First-principles data

Compound	Symmetry	Case	Method	Result	measured
tetragonal CuLaOSe	P4/nmm, tetragonal	-	PBE	lattice parameter a 4.074 Å; c lattice constant 8.854 Å; density 6.720 g/cm^3; nearest-neighbor distance averaged over all atoms 2.455 Å; min. Se–1NN distance 2.527 Å; longest Se–X distance (X = first-shell neighbor) 2.527 Å	a = 4.067, c = 8.797 Å (powder, X-ray diffraction)
HfNiSi	F-43m	-	PBE	lattice parameter a 5.783 Å; density 9.110 g/cm^3; nearest-neighbor distance averaged over all atoms 2.504 Å; min. Hf–1NN distance 2.504 Å; longest Hf–X distance (X = first-shell neighbor) 2.504 Å	-
tetragonal VInO$_4$	I4$_1$/a, tetragonal	-	PBEsol	lattice parameter a 4.905 Å; c lattice constant 10.90 Å; density 5.822 g/cm^3; nearest-neighbor distance averaged over all atoms 1.816 Å; min. V–1NN distance 1.733 Å; longest V–X distance (X = first-shell neighbor) 1.733 Å	VInO4 (phase not stated): density = 4.61 g/cm³ (crystalline phase)
2H delafossite GaCuO$_2$	-	(11-20) plane strained biaxially by -1%	LDA	lattice parameter a 2.927 Å; c lattice constant 11.21 Å; density 6.543 g/cm^3; nearest-neighbor distance averaged over all atoms 1.845 Å; min. Ga–1NN distance 1.955 Å; longest Ga–X distance (X = first-shell neighbor) 1.972 Å	unstrained GaCuO2 (R-3m): density = 6.034 g/cm³ (X-ray)
TiSe2O6	P21/c	-0.8% biaxial strain in the (001) plane	PBEsol	lattice parameter a 4.728 Å; lattice parameter b 8.291 Å; c lattice constant 6.818 Å; density 3.979 g/cm^3; nearest-neighbor distance averaged over all atoms 1.739 Å; min. O–1NN distance 1.708 Å	TiSe2O6 (P21/c): a = 4.741, b = 8.255, c = 6.755 Å (crystal structure determination, on the paper's own axes)
rhombohedral SnZrPb$_2$O$_6$	R3m, rhombohedral	(0001) plane strained biaxially by -0.8%	LDA	lattice parameter a 5.729 Å; c lattice constant 14.46 Å; density 8.734 g/cm^3; nearest-neighbor distance averaged over all atoms 2.101 Å; min. Pb–1NN distance 2.431 Å; longest Pb–X distance (X = first-shell neighbor) 2.473 Å	-
trigonal Pt$_4$SSe$_3$Te$_4$	P3m1, trigonal	uniaxial strain ε = +2% along [0001]	PBE+D3(BJ)	lattice parameter a 3.883 Å; c lattice constant 19.86 Å; density 9.989 g/cm^3; nearest-neighbor distance averaged over all atoms 2.599 Å; min. Se–1NN distance 2.552 Å; longest Se–X distance (X = first-shell neighbor) 2.579 Å	-
tetragonal FeSrNO$_2$	P4/mmm, tetragonal	-	PBE	lattice parameter a 3.995 Å; c lattice constant 3.617 Å; density 5.449 g/cm^3; nearest-neighbor distance averaged over all atoms 2.061 Å	-
orthorhombic ZrSiO$_4$	Cmmm, orthorhombic	at 3 GPa	PBEsol	lattice parameter a 6.349 Å; lattice parameter b 6.519 Å; c lattice constant 2.949 Å; density 4.988 g/cm^3; nearest-neighbor distance averaged over all atoms 1.849 Å	ZrSiO4 (zircon, I41/amd) at ambient pressure: density = 4.7 g/cm³ (298 K)
orthorhombic GaCuAsCl	I2$_1$2$_1$2$_1$, orthorhombic	-	PBE	lattice parameter a 5.794 Å; c lattice constant 10.76 Å; density 4.361 g/cm^3; nearest-neighbor distance averaged over all atoms 2.417 Å	-
tetragonal AlIr$_5$Mn$_2$B$_2$	P4/mbm, tetragonal	-	PBE	lattice parameter a 9.385 Å; c lattice constant 2.921 Å	-
hexagonal BAs	P6$_3$/mmc, hexagonal	uniaxial strain ε = +3% along [11-20]	rev-vdW-DF2	lattice parameter a 3.396 Å; density 3.770 g/cm^3; nearest-neighbor distance averaged over all atoms 1.960 Å; min. As–1NN distance 1.960 Å; longest As–X distance (X = first-shell neighbor) 1.990 Å; strain averaged over the two transverse directions -0.482 %	unstrained BAs (zincblende, F-43m): density = 5.22 g/cm³ (300 K)
V3Pd10Tl9	C2/m	-	PBE	lattice parameter a 15.99 Å; lattice parameter b 9.222 Å; c lattice constant 5.734 Å; conventional unit cell angle β 90.30 deg	-
orthorhombic ordered Ge$_{0.5}$Si$_{0.5}$O$_2$	Cmmm, orthorhombic	(001) plane strained biaxially by +3%	PBEsol	lattice parameter a 6.244 Å; lattice parameter b 6.313 Å; c lattice constant 2.742 Å; density 5.061 g/cm^3; nearest-neighbor distance averaged over all atoms 1.823 Å; min. Ge–1NN distance 1.856 Å	-
monoclinic ordered Ta$_{0.5}$Nb$_{0.5}$N	C2/m, monoclinic	uniaxial strain ε = -0.8% along [100]	r²SCAN	lattice parameter a 10.26 Å; lattice parameter b 3.115 Å; c lattice constant 5.467 Å; density 11.61 g/cm^3; nearest-neighbor distance averaged over all atoms 2.138 Å; min. N–1NN distance 2.061 Å	-
hexagonal WHfN$_2$	P-6, hexagonal	(0001) plane strained biaxially by +0.8%	PBE	lattice parameter a 5.296 Å; c lattice constant 5.833 Å; density 13.73 g/cm^3; nearest-neighbor distance averaged over all atoms 2.110 Å; min. W–1NN distance 2.027 Å; longest W–X distance (X = first-shell neighbor) 2.164 Å	-
monoclinic Si$_2$CO$_6$	C2, monoclinic	(001) plane strained biaxially by -1%	LDA	lattice parameter a 7.398 Å; lattice parameter b 4.754 Å; c lattice constant 5.073 Å; density 3.057 g/cm^3; nearest-neighbor distance averaged over all atoms 1.478 Å; min. O–1NN distance 1.375 Å	-
trigonal Mo$_2$NbS$_3$Se$_3$	P3m1, trigonal	-	r2SCAN+D3(BJ)	lattice parameter a 3.292 Å; c lattice constant 18.61 Å; density 5.873 g/cm^3; nearest-neighbor distance averaged over all atoms 2.466 Å; min. Nb–1NN distance 2.446 Å; longest Nb–X distance (X = first-shell neighbor) 2.574 Å	-
eta2-CuAl	-	(100) plane strained biaxially by +2.4%	PBE	lattice parameter a 12.10 Å; lattice parameter b 4.200 Å; c lattice constant 7.093 Å; density 5.147 g/cm^3; nearest-neighbor distance averaged over all atoms 2.491 Å; min. Al–1NN distance 2.395 Å	unstrained CuAl (η, C2/m): density = 5.31 g/cm³
Nd2Fe4Al3C3	Cmcm	-	PBE	lattice parameter a 9.384 Å; lattice parameter b 5.414 Å; c lattice constant 13.07 Å	-
Ruddlesden-Popper Ba2SnO4	I4/mmm	+1.5% biaxial strain in the (001) plane	PBEsol	lattice parameter a 4.226 Å; c lattice constant 13.14 Å; density 6.475 g/cm^3; nearest-neighbor distance averaged over all atoms 2.231 Å; min. O–1NN distance 2.057 Å; longest O–X distance (X = first-shell neighbor) 2.113 Å	Ba2SnO4 (I4/mmm): density = 6.4 g/cm³ (nanostructure, experimental, nanocrystalline powder, hydrostatic in toluene); unstrained Ba2SnO4 (K2MgF4 type, I4/mmm): a = 4.14, c = 13.295 Å
trigonal Pd$_2$Ir$_2$GeSi	P3m1, trigonal	-	PBE	lattice parameter a 4.121 Å; c lattice constant 6.197 Å; density 12.72 g/cm^3; nearest-neighbor distance averaged over all atoms 2.486 Å; min. Ge–1NN distance 2.465 Å; longest Ge–X distance (X = first-shell neighbor) 2.566 Å	-
monoclinic SnCdO$_3$	Cm, monoclinic	-	r²SCAN	lattice parameter a 14.12 Å; lattice parameter b 3.205 Å; c lattice constant 5.552 Å; density 7.380 g/cm^3; nearest-neighbor distance averaged over all atoms 2.089 Å; conventional unit cell angle β 91.36 deg	SnCdO3 (perovskite type, Pnma): density = 7.615 g/cm³ (X-ray cell volume)
monoclinic Al$_2$GaInSb$_4$	Pm, monoclinic	uniaxial strain ε = -0.5% along [001]	PBEsol	lattice parameter a 7.633 Å; lattice parameter b 4.424 Å; c lattice constant 7.609 Å; density 4.966 g/cm^3; nearest-neighbor distance averaged over all atoms 2.675 Å; min. Al–1NN distance 2.656 Å	-
wurtzite InN	P6$_3$mc, hexagonal	(0001) plane strained biaxially by +1.6%	LDA	lattice parameter a 3.554 Å; c lattice constant 5.579 Å; density 7.009 g/cm^3; nearest-neighbor distance averaged over all atoms 2.150 Å; min. N–1NN distance 2.150 Å; longest N–X distance (X = first-shell neighbor) 2.150 Å	unstrained InN (P63mc): a = 3.533, c = 5.693 Å (300 K), density = 6.81 g/cm³ (298 K)
orthorhombic Fe$_3$RuW$_2$	Ama2, orthorhombic	(010) plane strained biaxially by -0.5%	PBEsol	lattice parameter a 7.689 Å; lattice parameter b 8.184 Å; c lattice constant 4.734 Å; density 14.19 g/cm^3; nearest-neighbor distance averaged over all atoms 2.443 Å; min. W–1NN distance 2.705 Å	-
monoclinic Al$_5$CuNi$_2$	Pm, monoclinic	-	PBEsol	lattice parameter a 4.392 Å; lattice parameter b 2.870 Å; c lattice constant 8.684 Å; density 4.947 g/cm^3; nearest-neighbor distance averaged over all atoms 2.473 Å; conventional unit cell angle β 104.4 deg	-
cubic perovskite ZrBaO$_3$	-	-	PBEsol	lattice parameter a 4.183 Å; density 6.276 g/cm^3; nearest-neighbor distance averaged over all atoms 2.265 Å; min. Ba–1NN distance 2.958 Å; longest Ba–X distance (X = first-shell neighbor) 2.958 Å	a = 4.193 Å (cubic perovskite), density = 6.23 g/cm³ (cubic perovskite, theoretical density)
ZrSnS3Se	P3m1	-2.4% biaxial strain in the (0001) plane	PBE+D3(BJ)	lattice parameter a 3.590 Å; c lattice constant 11.93 Å; density 4.803 g/cm^3; nearest-neighbor distance averaged over all atoms 2.570 Å; min. Sn–1NN distance 2.561 Å; longest Sn–X distance (X = first-shell neighbor) 2.562 Å	-
tetragonal AlScLa$_2$O$_6$	P4/mmm, tetragonal	-	PBEsol	lattice parameter a 3.927 Å; c lattice constant 7.727 Å; density 6.211 g/cm^3; nearest-neighbor distance averaged over all atoms 2.069 Å; min. La–1NN distance 2.712 Å; longest La–X distance (X = first-shell neighbor) 2.798 Å	-
monoclinic Ni$_2$PdPtGe$_4$	Pm, monoclinic	(001) plane strained biaxially by -2%	r²SCAN	lattice parameter a 5.430 Å; lattice parameter b 3.491 Å; c lattice constant 6.173 Å; density 10.07 g/cm^3; nearest-neighbor distance averaged over all atoms 2.410 Å; min. Pt–1NN distance 2.401 Å	-
tetragonal CuCa$_2$O$_2$Cl$_2$	I4/mmm, tetragonal	-	PBEsol	lattice parameter a 3.830 Å; c lattice constant 14.91 Å; density 3.746 g/cm^3; nearest-neighbor distance averaged over all atoms 2.307 Å; min. Ca–1NN distance 2.469 Å; longest Ca–X distance (X = first-shell neighbor) 2.469 Å	a = 3.866, c = 14.975 Å (diffraction)